DFT results

compound  symmetry  case  method  remark  electron affinity [eV]  lab value
thortveitite-type Cd2As2O7  C2/m  (110) surface, 16.7 Å film  PBE+D3  -  5.46  -
2H-molybdenum(IV) telluride  -  freestanding sheet, N = 3 layers  rev-vdW-DF2  -  4.16  MoTe2 (P63/mmc): electron affinity = 4.14 eV (film, 5.6 nm, UPS valence edge combined with the Tauc gap)
monoclinic Zn3STe2(010)  Cm, monoclinic  slab thickness = 18.9 Å  HSE06@PBE  -  3.71  -
tetragonal Mg3Zn2O5(110)  I4/mmm, tetragonal  slab thickness = 8.5 Å  DFT (PBEsol)  -  2.77  -
W2Se3S  Cm  sheet, 2 layers  HSE06@PBE  doubtful  3.17  -
trigonal YScInN3(11-20)  P3m1, trigonal  slab thickness = 10.0 Å  DFT (PBE)  -  2.39  -
4H-gallium monoselenide  -  freestanding sheet, N = 3 layers  r2SCAN+D3(BJ)  -  3.71  GaSe (phase not stated): electron affinity = 3.35 eV
corundum-type diindium trioxide(0001)  R-3c, rhombohedral  slab thickness = 7.3 Å  HSE06@PBE  -  4.85  In2O3 (Ia-3): electron affinity = 4.5 eV
cubic rubidium silicofluoride(110)  Fm-3m, cubic  slab thickness = 12.2 Å  optB88-vdW  -  1.19  -
hexagonal SiSn(0001)  P6_3/mmc, hexagonal  20.7 Å film with H-terminated surfaces  DFT (PBEsol)  -  4.11  -
rhombohedral aluminum(III) oxide(11-20)  R-3, rhombohedral  slab thickness = 7.2 Å  HSE06@PBE  -  3.26  Al2O3 (amorphous): electron affinity = 3 eV
CsCd4P3  R-3m  (11-20) surface, 8.7 Å film  r2SCAN meta-GGA  -  3.28  -
monoclinic In3AlGaP5(010)  Cm, monoclinic  slab thickness = 6.0 Å  AM05  -  4.66  -
In2TeSe  -  freestanding sheet  r2SCAN meta-GGA  doubtful  3.94  -
SnBiSbTe4  -  freestanding sheet  HSEsol  doubtful  4.32  -
GeSi3  P2/m  (001) surface, 20.1 Å film, hydrogen-capped  DFT (PBEsol)  -  3.85  -
rhombohedral Cd4HgS5(11-20)  R3m, rhombohedral  slab thickness = 8.3 Å  r2SCAN meta-GGA  -  4.34  -
GaAlP2  P3m1  (11-20) surface, 9.6 Å film  DFT-LDA  -  4.06  -
indium mononitride  -  (110) surface slab, ~11 Å thick, outermost In replaced by B  DFT (PBEsol)  -  5.88  -
trigonal MoSeTe  P-3m1, trigonal  freestanding sheet, N = 2 layers  DFT-LDA  -  3.81  -
Ga3AlN2P2  Cm  (010) surface, 8.8 Å film  DFT-LDA  -  4.18  -
monoclinic InGaPAs(010)  Cm, monoclinic  slab thickness = 4.1 Å  DFT (PBE)  -  3.61  -
monoclinic TiNbO4(001)  P2_1/c, monoclinic  slab thickness = 5.1 Å  DFT (PBE)  -  4.24  -
tetragonal Cd2ZnS2Se(100)  I-4m2, tetragonal  slab thickness = 8.1 Å  PBEsol+D3  -  4.04  -
tetragonal TiSnO4(100)  I-4m2, tetragonal  slab thickness = 3.9 Å  PBEsol+U  -  5.00  -
CdZnSe2  R3m  (11-20) surface, 4.1 Å film  DFT (PBEsol)  -  3.68  -
cristobalite-like germanium(IV) selenide(110)  I-42d, tetragonal  slab thickness = 10.2 Å  HSE06@PBE  -  4.38  -
tetragonal YSc4N5(001)  I4/m, tetragonal  slab thickness = 9.1 Å  DFT-LDA  -  3.71  -
trigonal HfSiC2(11-20)  P3m1, trigonal  slab thickness = 6.7 Å  DFT-LDA  -  2.94  -
rhombohedral PbSnS2(10-10)  R-3m, rhombohedral  slab thickness = 7.1 Å  DFT (PBEsol)  -  4.25  -
rhombohedral BiSbTe3  R3m, rhombohedral  freestanding sheet, 1-layer slab  HSE06@PBE  doubtful  3.99  -
orthorhombic SnGeSi4(010)  Imm2, orthorhombic  18.0 Å film with H-terminated surfaces  DFT-LDA  -  3.71  -